| Crystal | Space group | experiment | Functional | Remark | Result |
|---|---|---|---|---|---|
| GaMg2Ru | Imm2 | - | DFT-PBEsol | - | Poisson's ratio from the Hill-averaged bulk and shear moduli 0.217; polycrystalline P-wave velocity 5.403 km/s; transverse wave speed cT in a polycrystalline solid 3.248 km/s; ΘD (elastic) 425.9 K |
| GaSiTi6 | Pm-3 | - | DFT-PBEsol | - | Poisson's ratio from the Hill-averaged bulk and shear moduli 0.295; polycrystalline P-wave velocity 6.456 km/s; transverse wave speed cT in a polycrystalline solid 3.479 km/s; ΘD (elastic) 465.0 K |
| CoMnRhSn | Pmmm | - | DFT-r2SCAN | doubtful: it relaxed to a cell whose proportions differ from the given one's by over 8% | Poisson's ratio from the Hill-averaged bulk and shear moduli 0.304; polycrystalline P-wave velocity 5.101 km/s; transverse wave speed cT in a polycrystalline solid 2.708 km/s; ΘD (elastic) 368.6 K |
| CHfN3Zr3 | Pm-3m | - | HSE03 | - | Poisson's ratio from the Hill-averaged bulk and shear moduli 0.218; polycrystalline P-wave velocity 7.691 km/s; transverse wave speed cT in a polycrystalline solid 4.617 km/s; ΘD (elastic) 663.2 K |
| Au2SbSn | Pm | - | DFT-PBEsol | - | Poisson's ratio from the Hill-averaged bulk and shear moduli 0.396; polycrystalline P-wave velocity 3.217 km/s; transverse wave speed cT in a polycrystalline solid 1.333 km/s; ΘD (elastic) 160.9 K |
| rock-salt zinc monoxide | - | ZnO (P63mc): Poisson's ratio = 0.345 (isotropic average of measured elastic constants), longitudinal speed of sound = 6.37 km/s (303 K), transverse speed of sound = 3 km/s, Debye temperature = 440 K (calorimetric, adiabatic calorimetry below 20 K) | DFT (LDA) | - | Poisson's ratio from the Hill-averaged bulk and shear moduli 0.338; polycrystalline P-wave velocity 6.561 km/s; transverse wave speed cT in a polycrystalline solid 3.247 km/s; ΘD (elastic) 514.6 K |
| MnNiO6Pd | P312 | - | rVV10 | - | Poisson's ratio from the Hill-averaged bulk and shear moduli 0.259 |
| Ba2YAsO6 | Fm-3m | - | DFT-PBEsol | - | Poisson's ratio from the Hill-averaged bulk and shear moduli 0.252; polycrystalline P-wave velocity 6.465 km/s; transverse wave speed cT in a polycrystalline solid 3.722 km/s; ΘD (elastic) 513.9 K |